* CoAg2Cu (Ama2), -2% uniaxial strain along [010]: PBE average DOS within approximately ±0.2 eV of the Fermi level 0.721 states/eV per atom, spin polarization ratio near the Fermi energy -57.63 %, maximum local spin moment 1.569 Bohr magnetons
* Ti3Nb2C2N3 (Imm2): r2SCAN average DOS within approximately ±0.2 eV of the Fermi level 0.396 states/eV per atom
* Ta2VC3 (P-3m1): optB88-vdW average DOS within approximately ±0.2 eV of the Fermi level 0.411 states/eV per atom
* V4CrN5 (I4/m), keeping the Ti4CrN5 lattice: PBEsol average DOS within approximately ±0.2 eV of the Fermi level 0.780 states/eV per atom, spin polarization ratio near the Fermi energy -31.60 %, maximum local spin moment 2.105 Bohr magnetons
* Sr2TaSnO6 (C2/m): revPBE average DOS within approximately ±0.2 eV of the Fermi level 0.219 states/eV per atom
* AgNSe3 (R3c): PBE+D3(BJ) (remark: doubtful) average DOS within approximately ±0.2 eV of the Fermi level 0.403 states/eV per atom
* Pd (Fm-3m), at 7.5 GPa: PBE+SOC average DOS within approximately ±0.2 eV of the Fermi level 1.967 states/eV per atom, mean magnitude of the group velocity on the Fermi surface 3.041 10⁵ m/s, orientationally averaged unscreened plasma frequency 7.446 eV, orientationally averaged ρλ figure of merit 4.129 10⁻¹⁶ Ω m² [measured: Pd (Fm-3m) at ambient pressure: plasma energy = 6.5 eV (crystalline, Drude range up to 0.16 eV, damping 0.16 eV, optical)]
* IrCo3Si4 (Pm): LDA average DOS within approximately ±0.2 eV of the Fermi level 0.472 states/eV per atom, spin polarization ratio near the Fermi energy -8.83 %, maximum local spin moment 0.153 Bohr magnetons
* BaAl2SnO6 (P4/mmm), pressure: 1.5 GPa: AM05 (remark: doubtful) average DOS within approximately ±0.2 eV of the Fermi level 0.211 states/eV per atom
* NiAuSn8 (C222), -2.4% biaxial strain parallel to (100): PBEsol average DOS within approximately ±0.2 eV of the Fermi level 0.380 states/eV per atom, E_strained − E_unstrained 10.93 meV atom⁻¹, average in-plane normal stress (+ tensile, − compressive) -3.139 GPa
* Pd3Ag3Sn2 (Pmm2): r2SCAN average DOS within approximately ±0.2 eV of the Fermi level 0.375 states/eV per atom
* PdNiGeSi (Pmn21), +0.5% biaxial strain in the (100) plane: revPBE average DOS within approximately ±0.2 eV of the Fermi level 0.331 states/eV per atom, E_strained − E_unstrained 0.218 meV atom⁻¹, average in-plane normal stress (+ tensile, − compressive) 0.426 GPa
* Hf2Ti3N5 (R-3m): PBEsol (remark: doubtful) average DOS within approximately ±0.2 eV of the Fermi level 0.393 states/eV per atom
* In2GaAs2Sb (P3m1), keeping the In2GaP2Sb lattice: LAK average DOS within approximately ±0.2 eV of the Fermi level 0.044 states/eV per atom
* Sn2AsI (R-3m), at 1.5 GPa: PBE (remark: doubtful) average DOS within approximately ±0.2 eV of the Fermi level 0.132 states/eV per atom
* L12 Pt3Fe: PBE (remark: not the ground state) average DOS within approximately ±0.2 eV of the Fermi level 1.097 states/eV per atom, spin polarization ratio near the Fermi energy -35.44 %, maximum local spin moment 3.206 Bohr magnetons [measured: ordered moment = 3.3 μB (for Fe, neutron diffraction)]
* TaNbO4 (Cmmm), pressure: 4 GPa: PBE average DOS within approximately ±0.2 eV of the Fermi level 0.472 states/eV per atom
* cubic perovskite SrFeO3 (Pm-3m): r2SCAN average DOS within approximately ±0.2 eV of the Fermi level 0.164 states/eV per atom, spin polarization ratio near the Fermi energy 16.73 %, maximum local spin moment 3.350 Bohr magnetons [measured: ordered moment = 2.7 μB (perovskite, for Fe, 77 K, helical spin structure)]
* ZrB2 (P6/mmm), keeping the TaB2 lattice: PBE average DOS within approximately ±0.2 eV of the Fermi level 0.101 states/eV per atom, VRH shear modulus G 308.4 GPa, Young's modulus E in the Hill approximation 725.8 GPa, elastic tensor component C11 762.0 GPa, elastic tensor component C12 112.7 GPa, elastic tensor component C13 243.1 GPa [measured: unstrained ZrB2 (P6/mmm): shear modulus = 221.2 GPa, Young's modulus = 450 GPa (ceramic), C11 = 567.8 GPa (single crystal, 300 K), C13 = 120.5 GPa (single crystal, 300 K); unstrained ZrB2 (hexagonal, P6/mmm): C12 = 57 GPa]
* Nb2CN (P4/mmm), -0.5% biaxial strain in the (001) plane: LDA average DOS within approximately ±0.2 eV of the Fermi level 0.440 states/eV per atom, mean magnitude of the group velocity on the Fermi surface 7.751 10⁵ m/s
* BaSnZrNbO6 (P4mm): PBE average DOS within approximately ±0.2 eV of the Fermi level 0.296 states/eV per atom
* Mn3S2Te (P3m1): optB86b-vdW (remark: not the ground state) average DOS within approximately ±0.2 eV of the Fermi level 0.527 states/eV per atom, spin polarization ratio near the Fermi energy -51.30 %, maximum local spin moment 4.310 Bohr magnetons
* PtNi3GeSi3 (Pm), pressure: 9 GPa: WC average DOS within approximately ±0.2 eV of the Fermi level 0.282 states/eV per atom
* Ni2Pt2GeSi3 (Pm), +0.8% [010] uniaxial strain: RPBE (remark: doubtful: the k-mesh, or the interpolation on it, may be too coarse) average DOS within approximately ±0.2 eV of the Fermi level 0.304 states/eV per atom